Calculated properties

Formula	Space group	Theory	Atomic volume [Å³/atom]	expt.
monoclinic Cd₃Zn₂SeS₄	No. 8	GGA-PBEsol	23.1	-
monoclinic SiGe	No. 4	MACE-MPA-0 (machine-learned potential)	20.1	-
cubic WAu	No. 221	r²SCAN	16.6	-
MgZnSi2P4	I-4	SCAN+rVV10	19.6	-
n = 2 Ruddlesden–Popper Sr₃Ti₂O₇	-	HSE	12.8	volume 12.92 Å³/atom (diffraction)
BaSrNiF6	P3m1	WC	13.3	-
orthorhombic Nb₂FeZn	No. 65	GGA-PBEsol	14.7	-
rock-salt calcium selenide	-	PBEsol+D3	25.1	-
HfNb2VC4	I4/mmm	MACE-MPA-0 (machine-learned potential)	11.1	-
orthorhombic In₆AlGaSb₈	No. 38	PBEsol+D3	33.0	-
orthorhombic Hf₂ZrCo	No. 36	r²SCAN	19.3	-
cubic Nb₃CoC₄	No. 221	r²SCAN	10.8	-